{"compound": "Cd2 Hg6 S7 Se1", "space_group": "Cm", "method": "PET-OMAD-S (machine-learned potential)", "bulk modulus B0 [GPa]": 57}
{"compound": "Ba4HfZr3O12", "space_group": "Im-3m", "method": "MACE-MPA-0 (machine-learned potential)", "lowest ω_opt(Γ) (< 0 if imaginary) [cm^-1]": 75.70}
{"compound": "Mo1 S1 Se1", "space_group": "P-6m2", "system": "-2.4% biaxial strain in the (0001) plane", "method": "PBE+D3(BJ)", "remark": "without LO-TO splitting", "highest-frequency Γ mode without LO–TO splitting [cm^-1]": 467, "measured": "Mo1 S1 Se1 (Janus 2H-type monolayer, P3m1): highest zone-centre phonon = 441 cm⁻¹ (monolayer, 298 K, Raman)"}
{"compound": "CuGaCl4", "space_group": "C2/m", "method": "HSEsol", "computed direct gap Eg,dir [eV]": 2.330}
{"compound": "Rb1 Sb2", "space_group": "Fd-3m", "method": "PBEsol+D3(BJ)", "remark": "doubtful: it includes the strain energy of another functional's geometry", "E_form [eV per atom]": -0.28}
{"compound": "Ba2 Se3 Sn2 Te3", "space_group": "Cm", "method": "DFT (PBE)", "near-Fermi-level density of states (DOS, window half-width ≈ 0.2 eV) [states/eV per atom]": 0.130}
{"compound": "Ge1 N4 Si1 Zn2", "space_group": "P21", "method": "PET-OMAD-S (machine-learned potential)", "volume [Å3/atom]": 10.8}
{"compound": "O6 Pb1 Sn1 Sr2", "space_group": "I4/m", "system": "at 6 GPa", "method": "r2SCAN meta-GGA", "volume [Å3/atom]": 13.5}
{"compound": "ordered PbSe0.5Te0.5", "space_group": "R-3m", "system": "+1% biaxial strain in the (0001) plane", "method": "DFT (PBE)", "remark": "without LO-TO splitting", "highest-frequency Γ mode without LO–TO splitting [cm^-1]": 116}
{"compound": "ordered Ga0.125Al0.875P", "space_group": "Pm", "system": "-1% uniaxial strain along [010]", "method": "LAK", "computed bandgap [eV]": 2.39}
{"compound": "Cr3 Mo1 Si4", "space_group": "R3", "method": "DFT (PBEsol)", "E_form [eV per atom]": -0.35}
{"compound": "C1 Hf4 N4 Zr1", "space_group": "R3m", "system": "+1.2% uniaxial strain along [1-100]", "method": "DFT (PBE)", "mean transverse strain ε_trans [%]": -0.320}
{"compound": "Ni1 P4 Si3", "space_group": "I-42m", "system": "+1.5% biaxial strain in the (110) plane", "method": "DFT (PBEsol)", "computed direct gap Eg,dir [eV]": 0.333}
{"compound": "C1 Ge1 Si1 Sn1", "space_group": "Pmn21", "system": "-1.5% uniaxial strain along [100]", "method": "DFT (PBEsol)", "distance from Si to its farthest first-shell neighbor [Å]": 1.866, "mean transverse strain ε_trans [%]": 0.244}
{"compound": "Al3 Nb1 Pt2", "space_group": "Pmc21", "method": "DFT-LDA", "E_form [eV per atom]": -0.67}
{"compound": "Nb1 Sb2", "space_group": "C2/m", "system": "-3.6% biaxial strain in the (010) plane", "method": "r2SCAN meta-GGA", "volume [Å3/atom]": 21.9, "measured": "unstrained Nb1 Sb2 (C2/m): volume = 22.25 Å³/atom (130 K, diffraction)"}